Computed values

[GGA-PBEsol] fergusonite NbLaO4 [C2/c, No. 15], biaxially strained by +1% in the (010) plane: average volume per atom = 13.7 Å³/atom; vs lab value: unstrained NbLaO4 (C2/c): volume 13.85 Å³/atom (diffraction)